Compound & Space group & System & experiment & Functional & Remark & Result \\
\hline
Mn$_3$Ni$_2$Pt$_2$Ru$_3$ & P4mm & - & - & GGA-PBEsol & not the ground state & energy of formation 0.04 eV per atom \\
BeCd3SeTe3 & Amm2 & - & - & MACE-MPA-0+D3(BJ) (machine-learned potential) & without LO-TO splitting & top optical phonon 460 cm⁻¹ \\
Co2RuSi2 & R3m & on the lattice of Co2NiSi2 & - & LDA & - & density of states within about 0.2 eV of the Fermi level 0.927 states/eV per atom; spin polarisation near the Fermi level -9.68 %; largest spin moment on one atom 0.306 μB \\
C$_4$H$_6$N$_4$O$_3$Se$_2$ & P-1 & on the lattice of C4H6N4O3S2 & - & r2SCAN+D3(BJ) & - & mean electron mass 2.21 electron masses \\
GeMgSe$_2$ & Cmc2$_1$ & - & - & TM & - & calculated smallest direct gap 0.343 eV \\
Hg$_2$RbScTe$_4$ & I222 & - & - & vdW-DF-cx & - & mean electron mass 0.64 electron masses \\
Mo2FePt9 & P4/mmm & on the lattice of Cr2FePt9 & - & HSE12 & - & density of states within about 0.4 eV of the Fermi level 0.386 states/eV per atom; spin polarisation near the Fermi level 17.30 %; largest spin moment on one atom 3.972 μB \\
CN$_3$TiW$_3$ & P3m1 & - & - & r²SCAN & - & energy of formation -0.43 eV per atom \\
AsNSc$_2$ & R-3m & - & - & r²SCAN & - & elastic Debye temperature 504.5 K \\
C6H18SSi2 & C2/c & at 6 GPa & C6H18SSi2 (C2/c) at ambient pressure: volume 10.43 Å³/atom (100 K, diffraction) & rVV10 & - & volume 7.5 Å³ per atom \\
ordered GaTe$_{0.5}$S$_{0.5}$ & R3m & -3% uniaxial strain along [1-100], other dimensions held & - & HSE06+D3 & doubtful & hole mass (harmonic mean over directions) 0.259 m_e \\
Ga$_3$In$_5$SSe$_7$ & P3m1 & +2.4% biaxial strain in the (0001) plane, other dimensions held & - & evGW@r2SCAN & - & calculated smallest direct gap 1.309 eV \\
Br$_3$In$_2$Na & C2/m & C2 order with 50% unlike pairs & - & CAM-B3LYP & - & calculated band gap 5.21 eV \\
AuMoPt & Cmmm & - & - & PET-OMat-S (machine-learned potential) & - & volume 16.2 Å³ per atom \\
TiMo3S2Te6 & P3m1 & - & - & rev-vdW-DF2 & - & volume 23.5 Å³ per atom \\
GdTiO3 & P63/mmc & - & - & LDA & - & density of states within about 0.2 eV of the Fermi level 0.852 states/eV per atom; spin polarisation near the Fermi level -58.75 %; largest spin moment on one atom 6.789 μB \\